Simulation summary

| crystal | symmetry | system | theory | remark | result | observed |
|---|---|---|---|---|---|---|
| Nb3CN2 | R32 | - | LDA (VWN) | - | calculated energy gap 0.00 eV | - |
| cubic LaAlO3 | - | +3% strain applied along the [110] axis | DFT-PBE | - | m_h* (harmonic average over directions) 0.935 m_e; total energy per atom referenced to zero strain 9.443 meV per atom; stress along the uniaxial loading direction (positive for tension) 9.049 GPa | - |
| Ba2YNbO6 | P4/mmm | ordered, space group P4/mmm, 33% unlike pairs | WC | doubtful: it includes the strain energy of another functional's geometry | total-energy difference E − E(ordered Fm-3m) 127.5 meV per atom | - |
| Li2In2SeS3 | C2 | - | DFT-r2SCAN | - | electron effective mass 0.30 m_e | - |
| spinel CdAl2O4 | - | -0.8% strain applied along the [001] axis | DFT (LDA) | doubtful | m_h* (harmonic average over directions) 0.720 m_e | - |
| Ag3Bi2SbSe6 | P-3m1 | - | DFT-r2SCAN | doubtful: the gap is so narrow that the bands may be inverted | electron effective mass 0.18 m_e | - |
| ordered Nb0.25Ta0.75O2 | C2/m | - | MACE-MPA-0 (machine-learned potential) | without LO-TO splitting | highest optical phonon frequency at Γ 621 cm-1 | - |
| WIrO6 | P4/mmm | +2.4% uniaxial strain along [001], other dimensions held | DFT-PBE | - | electronic density of states near the Fermi level (within about 0.2 eV) 0.409 states/eV per atom | - |
| TiW | P21/m | - | EAM (force field) | without LO-TO splitting | highest optical phonon frequency at Γ 308 cm-1 | - |
| ordered AlAs0.5Sb0.5 | R3m | - | DFT-PBEsol | doubtful: it includes the strain energy of another functional's geometry | formation energy from the elements -0.24 eV per atom | - |
| CsKSiF6 | F-43m | +0.75% strain applied along the [110] axis | PET-OMAD-S (machine-learned potential) | - | V/N 17.5 Å3/atom | - |
| InAu3O2 | Pmma | - | optB88-vdW | doubtful: it relaxed to a cell whose proportions differ from the given one's by over 8% | formation energy from the elements -0.16 eV per atom | - |
| Ga2PAs | Pmc21 | - | DFT (LDA) | - | calculated minimum direct energy gap 0.575 eV | GaP0.5As0.5 (alloy, F-43m): smallest direct gap 2.04 eV (polycrystal, 1e+17 carriers per cm³, 300 K, electroreflectance) |
| delafossite AgCrO2 | R-3m | - | DFT-PBEsol | - | V/N 12.2 Å3/atom | volume 11.90 Å³/atom (diffraction) |
| Sn3GeSi2N8 | Pm | +2% strain applied along the [001] axis | DFT-PBE | - | distance from Ge to its farthest first-shell neighbor 1.877 angstrom; avg. transverse strain ε_T -0.700 % | - |
| Sc2Hf3C4N | R3m | - | MACE-MPA-0 (machine-learned potential) | - | G_Hill 147.9 GPa; VRH Young's modulus 361.2 GPa; c11 423.7 GPa; c12 112.8 GPa; c13 116.7 GPa; c33 405.5 GPa | - |
| ZnAl2GeO6 | P-3m1 | - | PBE+D3(BJ) | - | formation energy from the elements -2.17 eV per atom | - |
| β-Si3N4 | P63/m | biaxially strained by -2.4% in the (0001) plane | DFT-PBE | doubtful: it includes the strain energy of another functional's geometry | total energy per atom referenced to zero strain 29.64 meV per atom | - |
| ordered Hf0.75Zr0.25O2 | I-42m | - | SevenNet-l3i5 (machine-learned potential) | - | V/N 11.4 Å3/atom | - |
| TaVMo | P3m1 | - | PW91 | - | V/N 15.8 Å3/atom | - |
| Cs2Pb2Cl3I3 | Pmmm | - | PET-OMAD-S+D3(BJ) (machine-learned potential) | - | V/N 40.4 Å3/atom | - |
| ordered Ge0.625Si0.375 | Pmm2 | +1.5% [100] uniaxial strain, lateral dimensions fixed | Tersoff (force field) | - | total energy per atom referenced to zero strain 2.511 meV per atom; stress along the uniaxial loading direction (positive for tension) 2.454 GPa | - |
| Cu2In3Sn | Amm2 | under 1.5 GPa pressure | DFT-r2SCAN | - | V/N 20.4 Å3/atom | - |
| GaAlO3 | R32 | - | DFT-PBE | - | a-axis lattice constant 4.941 angstrom; length of lattice vector c 13.37 angstrom; density 5.101 g/cc; average nearest-neighbour interatomic distance 1.914 angstrom; shortest Ga–neighbor distance in the first coordination shell 1.941 angstrom; distance from Ga to its farthest first-shell neighbor 2.104 angstrom | - |
| YTiO3 | P63/mmc | - | rSCAN | - | magnetization M 0.10 μB per atom | YTiO3 (orthorhombic GdFeO3-type perovskite, Pnma): saturation moment per atom 0.16 μB (single crystal, magnetometry) |
| AlRuO3 | Pm-3m | - | revPBE | not the ground state | V/N 10.4 Å3/atom | - |
| PbSeO3 | - | freestanding sheet, biaxial strain ε_∥ = +1.5% | DFT-PBE | - | EA 1.95 eV | - |
| Ba2ZrSnO6 | Fm-3m | +1.5% strain applied along the [111] axis | RPBE | doubtful | m_h* (harmonic average over directions) 1.202 m_e | - |
| Co2ZrSnH6 | Amm2 | spins alternating (100) planes | DFT-PBE | doubtful | largest local spin magnetic moment μ_spin 0.390 μ_B | - |
| NaCl-type GaN | - | - | GFN1-xTB (tight binding) | - | G_Hill 65.85 GPa; VRH Young's modulus 165.8 GPa; c11 208.8 GPa; c12 67.39 GPa; c44 62.80 GPa; Poisson's ratio ν_H in the Hill approximation 0.259 | GaN (P63mc): shear modulus 123 GPa (isotropic average of measured elastic constants), Young's modulus 294 GPa, Poisson's ratio 0.183 (298 K) |
| NaZnHF2 | Pmmm | - | SevenNet-0 (machine-learned potential) | without LO-TO splitting | highest optical phonon frequency at Γ 1855 cm-1 | - |
| ordered WSe1.5Te0.5 | P3m1 | +1.2% strain applied along the [1-100] axis | DFT (LDA) | - | calculated energy gap 0.80 eV | - |